r²SCAN run on monoclinic VNb₂TaC₂ (space group Cm, no. 8) (remark: doubtful: it includes the strain energy of another functional's geometry) finished: formation energy = -0.60 eV/atom
LDA run on cubic ordered Ge₀.₅Si₀.₅O₂ (space group F4̄3m, no. 216) (remark: doubtful: it includes the strain energy of another functional's geometry) finished: formation energy = -2.21 eV/atom
SCAN run on AlGaB2As4 (space group P-42m) (remark: doubtful: it includes the strain energy of another functional's geometry) finished: formation energy = -0.09 eV/atom
PET-MAD-S 1.6 (machine-learned potential) run on orthorhombic SnSi₂C₃ (space group Imm2, no. 44) finished: formation energy = 0.08 eV/atom
PET-OMat-S (machine-learned potential) run on cubic tungsten mononitride (space group Fm3̄m, no. 225) finished: formation energy = 0.21 eV/atom [experiment: WN (δ, WC-type, P-6m2): formation enthalpy = -0.127 eV/atom (298 K)]
MACE-MPA-0 (machine-learned potential) run on rhombohedral AlScSe₂Te (space group R3m, no. 160) (remark: doubtful: it includes the strain energy of another functional's geometry) finished: formation energy = -1.05 eV/atom
PBE run on trigonal AlYLa₂O₆ (space group P3m1, no. 156) finished: formation energy = -3.05 eV/atom
PBEsol run on trigonal ordered Sn₀.₅Si₀.₅C (space group P3m1, no. 156), P3m1 order with 12% unlike pairs finished: formation energy = 0.41 eV/atom
PBE run on monoclinic NiPd₂PtGe₄ (space group Pm, no. 6) finished: formation energy = -0.41 eV/atom
r²SCAN run on rhombohedral La₂NP (space group R3̄m, no. 166) finished: formation energy = -1.55 eV/atom
rev-vdW-DF2 run on TiAl3-type Pd₃Ta (remark: doubtful: it includes the strain energy of another functional's geometry) finished: formation energy = -0.49 eV/atom [experiment: formation enthalpy = -144.4 kJ/mol, or -0.3742 eV/atom (direct synthesis calorimetry at 1473 K)]
PBEsol run on monoclinic ordered Ga₀.₅Al₀.₅As (space group Cc, no. 9) finished: formation energy = -0.36 eV/atom